formula; symmetry; system; theory; result; lab value
MnGa2Se4; I-4; -; LDA; largest local magnetic moment (spin contribution) 4.546 μB; ordered moment 4.8 μB (for Mn, neutron powder diffraction at 4.2 and 3 K)
Lu6Al2O; Fm-3m; -; r2SCAN; volume per atom 22.0 Å³ per atom; -
LiInSe2; R-3m; -; PBEsol on HSE06 bands with spin–orbit coupling; "direction-averaged μe at 300 K 73.97 cm² V⁻¹ s⁻¹; basal-plane electron mobility at 300 K 79.29 cm² V⁻¹ s⁻¹; electron mobility (∥ c, 300 K) 63.33 cm² V⁻¹ s⁻¹; hole mobility at 300 K averaged over x, y and z 12.57 cm² V⁻¹ s⁻¹; basal-plane hole mobility at 300 K 15.91 cm² V⁻¹ s⁻¹; hole mobility μh along [001] at 300 K 5.894 cm² V⁻¹ s⁻¹"; LiInSe2 (orthorhombic, Pna21): electron mobility 137 cm²/(V s)
Ag; Fm-3m; -0.75% biaxial strain in the (110) plane; r2SCAN; volume per atom 17.2 Å³ per atom; unstrained Ag (Fm-3m): volume 17.05 Å³/atom (293 K, diffraction)